{"formula": "Si₂B₇P₇ (101̄1) surface", "sg": "R3m", "xc": "DFT (r2SCAN)", "remark": "may be polar", "γ_surf [J/m2]": 1.9}
{"formula": "CuNb2O6", "sg": "P222", "experiment": "CuNb2O6 (Pbcn): volume 11.26 Å³/atom (diffraction)", "xc": "r²SCAN+U", "average volume per atom [A^3/atom]": 12}
{"formula": "Gd₂Po₄O₁₁", "sg": "C2/c", "xc": "DFT (r2SCAN)", "E_form [eV atom⁻¹]": -1.9}
{"formula": "beryllium selenate", "sg": "I4̄", "case": "temperature: 300", "xc": "Boltzmann equation in the hybrid HSE06", "HSE06-BTE ⟨κl⟩ at 300 K [W/(m K)]": 15.22, "min. principal κL (300 K, BTE, HSE06) [W/(m K)]": 11.93, "ratio of κL along the most conductive direction to that along the least conductive at 300 K (Boltzmann transport, HSE06)": 1.41, "phonon ⟨Γ/ω⟩ at 300 K (HSE06, BTE) [%]": 1.29, "HSE06 BTE fraction of phonon thermal conductivity arising from intermode tunneling at 300 K [%]": 0.92}